First-principles data

Crystal & Symmetry & Case & Theory & Remark & Result & experiment \\
\hline
TiAl & P4/nmm & (100) surface, 5.6 Å film & r2SCAN meta-GGA & - & mean nearest-neighbour (NN) spacing 2.697 angstrom; film thickness measured between the outermost atomic centers 4.391 angstrom; shortest interatomic distance d_min 2.652 angstrom & - \\
CuAu-ordered In0.5Al0.5As & - & V_As^{×}, biaxial ε∥ = +2% on (001), 32 atoms/cell & DFT-LDA & - & calculated widest band gap in the vicinity of the Fermi level 0.799 eV; calculated E_LUMO − E_HOMO 0.000 eV & - \\
Mo3PtSSe4Te3 & Pm & - & DFT-LDA & doubtful: it includes the strain energy of another functional's geometry & mixing energy relative to Mo4SSe4Te3 and Pt4SSe4Te3 in the Pm structure 17.32 meV atom⁻¹ & - \\
ordered In0.75Al0.25P0.25Sb0.75 & #38 & - & PET-MAD-S 1.6+D3(BJ) (machine-learned potential) & - & volume 30.6 Å3/atom & - \\
PtCoOSe (11-20) & #160 & 6.1-Å-thick slab & DFT (PBEsol) & - & CBM depth below vacuum 4.98 eV & - \\
MgZn5S2Se3Te & Pm & - & DFT (PBEsol) & - & orientationally averaged effective hole mass (harmonic average) 0.308 m0; mixing energy relative to Zn6S2Se3Te and Mg6S2Se3Te in the Pm structure 16.83 meV atom⁻¹ & - \\
MnFeGe2 (001) & #4 & 9.4-Å-thick slab & PET-OMat-S (machine-learned potential) & - & E_surf 1.40 J m⁻² & - \\
ordered SnGe0.5Si1.5N4 & #6 & - & DFT (PBE) & - & lattice parameter a 7.934 angstrom; b-axis lattice constant 3.121 angstrom; unit-cell edge length c 8.007 angstrom; density ρ 4.749 g/cm^3; mean nearest-neighbour (NN) spacing 1.824 angstrom; lattice angle β of the conventional cell 116.7 deg & - \\
zincblende AlP & #216 & Hg_Al, substitution level 1/27 & DFT (PBE) & - & lattice parameter a 5.520 angstrom; doped-site bond distance d_avg, averaged over the 4 nearest neighbours 2.536 angstrom; volume change per atom 0.766 % & - \\
CaHfO2F2 (11-20) & #160 & 7.4-Å-thick slab & HSE06@PBE & - & CBM depth below vacuum 1.24 eV & - \\
ZrV2O6H2 & #164 & two-dimensional crystal, 2 monolayers & HSE03 & - & calculated VBM–CBM gap 3.97 eV & - \\
willemite-II Si3N4 & - & - & PET-OMat-S+D3(BJ) (machine-learned potential) & - & E_f -1.21 eV per atom & Si3N4 (phase not stated): formation enthalpy -787.8 kJ/mol (298.15 K) \\
CrNbSe4 & - & two-dimensional crystal & DFT (PBEsol) & - & calculated VBM–CBM gap 0.00 eV & - \\
ordered Sb2S1.5Te1.5 & #8 & H_i^{×}, 30-atom supercell, referenced to the pure elements & PBE+D3(BJ) & - & E_f 1.22 eV & - \\
Fe2P-type Pt2Ge & - & - & r2SCAN meta-GGA & - & volume 15.5 Å3/atom & - \\
CaZn2Ge2 & P4/nmm & - & PET-OMAD-S (machine-learned potential) & - & E_f -0.37 eV per atom & - \\
orthorhombic NiGe & #62 & - & DFT (PBE) & - & DOS within ~0.4 eV of EF 0.341 states/eV per atom & - \\
ordered CuGa0.5Al0.5O2 & #58 & - & LAK & - & calculated lowest direct band-gap energy E_dir 2.001 eV & - \\
Al3AsSb2 (11-20) & #156 & 8.5-Å-thick slab & DFT (PBEsol) & - & E_surf 0.61 J m⁻² & - \\
Mo4S5Te3 & P3m1 & Ta substituting for Mo (site 4 of 4), 1 in 16 & r2SCAN meta-GGA & doubtful: it includes the strain energy of another functional's geometry & ΔE_sub 0.03 eV & - \\
ordered Ga0.5Al0.5As0.5Sb0.5 (11-20) & #156 & 8.3-Å-thick slab & DFT-LDA & - & calculated lowest direct band-gap energy E_dir 1.380 eV & - \\
TiNbCN & #2 & N_C^{×}, cell size N_atoms = 32 & r2SCAN meta-GGA & - & avg. 1NN radial relaxation around the defect (+ outward, − inward) 0.018 angstrom; largest atomic shift in the host crystal 0.034 angstrom & - \\
ZrTaC2 (11-20) & #166 & 6.4-Å-thick slab & DFT (PBEsol) & - & mean nearest-neighbour (NN) spacing 2.117 angstrom; film thickness measured between the outermost atomic centers 4.739 angstrom; shortest interatomic distance d_min 2.043 angstrom & - \\
ordered Ge1.5Si1.5N4 & #174 & Si_Ge^{×}, cell size N_atoms = 28 & HSE06@PBE & - & calculated widest band gap in the vicinity of the Fermi level 4.849 eV; calculated E_LUMO − E_HOMO 4.849 eV & - \\
V2CO & R-3m & (11-20) surface, 7.3 Å film & DFT (PBE) & - & electron work function 3.93 eV & - \\
quartz (SiO2) & #154 & (0001) slab, 5.5-Å-thick slab & DFT (PBEsol) & - & ionization potential (IP) 8.25 eV & SiO2 (amorphous): ionisation energy 9.4 eV \\
ordered Mg0.75Zn0.25O & #12 & - & rigid-ion Morse (force field) & - & volume 9.4 Å3/atom & - \\
ordered Sn0.5Si0.5O2 (100) & #113 & 9.1-Å-thick slab & r2SCAN meta-GGA & doubtful: it includes the strain energy of another functional's geometry & E_surf 1.10 J m⁻² & - \\
Sr2CaAsBr3 & #123 & - & DFT (PBEsol) & - & vL (polycrystal) 3.995 km/s; transverse wave speed cT in a polycrystalline solid 2.332 km/s; Debye temperature (elastic) 242.1 K & - \\
LiBi & P4/mmm & - & DFT (PBEsol) & - & volume 23.0 Å3/atom & - \\
ordered In0.25Ga0.75Se0.75S0.25 & #156 & Hg_Ga (next to 1 Ga and 3 Se), x_Hg = 8.33% & DFT-LDA & doubtful & total spin magnetic moment of the cell 0.000 μ_B; maximum atom-resolved spin moment 0.000 μ_B & - \\
trirutile-type MgTa2O6 (100) & - & 9.5-Å-thick slab & HSE06@PBE & - & calculated VBM–CBM gap 5.23 eV & bulk MgTa2O6 (P42/mnm): band gap 4.28 eV (absorption edge in optical transmission) \\